1. Ba2YInTe5 (#36): r2SCAN, corrected for spin-orbit coupling formation energy -1.57 eV/atom
2. NbMn2 (P63/mmc): MACE-MPA-0 (a learned potential that was trained on PBE), at its own relaxed structure and not DFT's formation energy -0.16 eV/atom; vs experiment: formation enthalpy -45.04 kJ/mol (C14 Laves, MgZn2-type, 298 K, drop isoperibolic calorimetry in Ni bath)
3. UAs2 (#129): r2SCAN formation energy -0.90 eV/atom; vs experiment: formation enthalpy -252 kJ/mol (298 K)
4. C15 GdIr2: r2SCAN formation energy -0.82 eV/atom; vs experiment: formation enthalpy -210 kJ/mol, or -0.71 eV/atom (powder, direct synthesis calorimetry)
5. C15 ScIr2: PET-MAD (a learned potential that was trained on r2SCAN), at its own relaxed structure and not DFT's formation energy -0.82 eV/atom; vs experiment: formation enthalpy -198.9 kJ/mol (powder, direct synthesis calorimetry)
6. HfNiSn half-Heusler: PBEsol formation energy -0.67 eV/atom
7. Nd2Zr2O7 (Fd-3m): r2SCAN+D4 formation energy -3.80 eV/atom; vs experiment: formation enthalpy -4122 kJ/mol, or -3.8835 eV/atom (298 K)
8. cementite (Fe3C) (Pnma): vdW-DF-cx formation energy -0.03 eV/atom; vs experiment: formation enthalpy 25.2 kJ/mol (298 K)